crystal  symmetry  system  theory  remark  result  observed
SmPtSi  I4₁md, #109  -  rev-vdW-DF2+U+SOC  -  N(E) within ~0.2 eV of E_F 1.181 states/eV per atom; largest on-site spin moment 5.118 μ_B; highest atom-resolved orbital moment m_L in absolute value 1.465 μ_B  -
In₆Ga  C2/m, #12  magnesium-on-indium substitution (next to 2 Ga and 10 In), 1-in-24 replacement  r²SCAN  doubtful: it includes the strain energy of another functional's geometry  substitution energy -0.20 eV  -
MnIr₃(11-20) surface  P-6m2, #187  slab thickness = 4.0 Å  LDA  -  N(E) within ~0.2 eV of E_F 1.410 states/eV per atom; near-E_F spin polarization 1.74 %; largest on-site spin moment 2.205 μ_B  -
MgRh2  P63/mmc  (10-10) surface, 13.2 Å film  PBEsol  -  WF 4.14 eV  -
CuAlTe₂ (copper aluminium ditelluride)  I-42d, #122  manganese-on-aluminum substitution, 1-in-10 replacement  r²SCAN+rVV10  doubtful: the moment doesn't fit the electron count, so bands are partly filled on this k-mesh  calculated largest gap near E_F 1.383 eV; calculated energy gap between occupied and unoccupied states 0.000 eV  undoped CuAlTe2 (I-42d): band gap 2.06 eV
Ag₅Cu₃  Cm, #8  -  r²SCAN  -  length of lattice vector a 5.632 angstrom; unit-cell edge length b 5.632 angstrom; unit cell dimension c 8.136 angstrom  -
V3Au2  I4/mmm  neutral V-on-Au antisite, 25-atom cell  PBEsol  -  N(E) within ~0.4 eV of E_F 0.910 states/eV per atom; near-E_F spin polarization -0.28 %; net spin magnetisation per cell 1.734 μ_B; largest on-site spin moment 1.088 μ_B  -
FeNbGe₂(1 0 0) surface  P4/nmm, #129  slab thickness = 5.4 Å  PBEsol+DMFT  -  largest paramagnetic-state d-shell local moment at long times 1.725 μ_B; instantaneous d-shell moment (maximum over sites) 2.304 μ_B; mass enhancement m*/m 3.319  -
Sc5Ag4In  P4/mmm  (110) surface, 4.8 Å film  LDA  doubtful: it includes the strain energy of another functional's geometry  specific surface energy 1.34 J/m²  -
MgNbGa₂  P4/mmm, #123  cadmium-on-magnesium substitution, 1-in-8 replacement  PET-OMat-S (machine-learned potential)  -  substitution energy 0.54 eV  -
Ba₃Cu₂O₅(0 1 0) surface  Immm, #71  slab thickness = 6.1 Å  WC  -  VBM depth below vacuum 2.92 eV  -
LaPd₂Au(0 0 1) surface  Pmma, #51  slab thickness = 13.7 Å  HSE06  -  N(E) within ~0.2 eV of E_F 0.328 states/eV per atom  -
CaTlBr₃  -  indium-on-calcium substitution in a sheet, 1-in-6 replacement  r²SCAN+D4  -  net spin magnetisation per cell 1 μ_B; largest on-site spin moment 0.387 μ_B  -
Ir4RhAl5  P4/mmm  -  PET-OMat-S (machine-learned potential)  -  bulk modulus B_0 220 GPa  -
CaThBr₆  Pmma, #51  two-dimensional crystal, 1-layer  r²SCAN+D3(BJ)  doubtful: a label or description may not fit the structure that was computed  cleavage energy E_cl 0.23 J/m²  -
Fr₂AgF₆  Fm-3m, #225  neutral silver-site vacancy, calculated in a cell of 36 atoms  r²SCAN-L  doubtful: the average over energy may be far from the value at the Fermi level itself, and can even change the other way  N(E) within ~0.4 eV of E_F 1.599 states/eV per atom  -
Nb₅W₄Al(1 0 1) surface  P4/mmm, #123  slab thickness = 9.5 Å  r²SCAN  -  N(E) within ~0.2 eV of E_F 0.775 states/eV per atom  -
TlCuHfS₃  Cmcm, #63  bismuth-on-hafnium substitution, 1-in-6 replacement  r²SCAN  -  substitution energy 5.12 eV  -
Au₃AgSn₃  R-3, #148  -  r²SCAN  -  bulk modulus B_0 65 GPa  -
Zr2Sn3S5Se5  Cm  sheet, 2 layers  HSE06+D3(BJ)  -  calculated minimum vertical band gap 1.343 eV  -
Fe5Al3B2  P4/mbm  neutral Al vacancy (15-fold site), 40-atom cell, from the pure elements  SevenNet-l3i5 (machine-learned potential)  -  formation energy 2.72 eV  -
Zr₂Nb₂CN  P4mm, #99  -  r²SCAN+D3(BJ)-ATM+SOC  -  N(E) within ~0.4 eV of E_F 0.652 states/eV per atom  -
Ca₃Pd₂Au₇(1 0 0) surface  C2/m, #12  slab thickness = 4.5 Å  HSE06  doubtful  WF 3.88 eV  -
Ti₅O₂(0 0 1) surface  C2/c, #15  slab thickness = 10.7 Å  PBEsol  -  WF 3.11 eV  -